First-principles data

crystal, symmetry, case, theory, remark, result, experiment
TaNbN, "P3m1, no. 156", "W dopant on a Nb site (WNb), 1/9 substitution", PBEsol, -, lattice parameter a 3.093 angstrom; unit cell dimension c 4.792 angstrom; mean dopant–neighbour distance over the 3 closest atoms 2.157 angstrom; volumetric strain based on volume per atom -0.615 %, -
magnesium orthogermanate (Mg2GeO4), "I-42d, no. 122", -, r²SCAN, -, cell volume per atom 12.1 A^3/atom, Mg2GeO4 (Fd-3m): volume = 10.01 Å³/atom (diffraction)
Al3GaN4, "Pm-3m, no. 221", "S dopant on a N site (SN) (next to 6 Al), 1/16 substitution", PBEsol, -, lattice parameter a 4.179 angstrom; mean dopant–neighbour distance over the 6 closest atoms 2.265 angstrom; volumetric strain based on volume per atom 6.048 %, -
(110)-oriented cubic double perovskite BYNO surface, -, 6.0 Å thick film, PBEsol, -, γ_surf 1.23 J/m^2, -
cubic SrTiO3, Pm-3m, "neutral Sr vacancy, 40-atom cell, from the pure elements", PBE, doubtful: it includes the strain energy of another functional's geometry, defect formation energy 8.32 eV, -
TaNb3Sb4, Pmm2, "neutral Ta-on-Nb antisite (site 1 of 3), 32-atom cell", LDA, -, theoretical energy of the lowest unoccupied state relative to the highest occupied state 0.000 eV, -
Mo2Te3Se, -, 2D form, revPBE, -, "near-Fermi-level density of states (DOS, window half-width ≈ 0.4 eV) 0.274 states/eV per atom", -
Ti2SiGe, C2/m, "(100) surface, 11.1 Å film", PBE, -, avg. NN distance rNN 2.628 angstrom; z_max − z_min of the slab's atomic positions 9.050 angstrom; min. internuclear distance 2.582 angstrom, -
Sr2LaRuO6, "R-3, no. 148", -, MACE-MPA-0 (machine-learned potential), -, K0 115 GPa, -
(100)-oriented TaVNbWO8 surface, "Imm2, no. 44", 10.0 Å thick film, r²SCAN, -, γ_surf 1.32 J/m^2, -
Ga3P3H2, "R3m, no. 160", "2D form, 2 ML", LDA, doubtful, electron affinity χ 2.46 eV, -
sodium chloride (NaCl), -, "(110) face, 8.1 Å thick film", PBE, -, avg. NN distance rNN 2.728 angstrom; z_max − z_min of the slab's atomic positions 6.087 angstrom; min. internuclear distance 2.706 angstrom, -
NaLiTa2O6, R3, -, MACE-MPA-0 (machine-learned potential), -, transverse wave speed cT in a polycrystalline solid 3.197 km s⁻¹; Debye temperature (elastic) 463.8 K, -
L10 NiFe, "P4/mmm, no. 123", -, MACE-MPA-0 (machine-learned potential), -, cell volume per atom 11.4 A^3/atom, volume = 11.49 Å³/atom (diffraction)
Cd6SnSb, "P4/mmm, no. 123", "Al dopant on a Sn site (AlSn), 1/4 substitution", PBEsol, doubtful, "near-Fermi-level density of states (DOS, window half-width ≈ 0.4 eV) 0.345 states/eV per atom", -
HfNbS4, "P-3m1, no. 164", "neutral Hf vacancy (VHf), 24-atom supercell, elemental reference states", SevenNet-l3i5 (machine-learned potential), doubtful: it includes the strain energy of another functional's geometry, defect formation energy 8.19 eV, -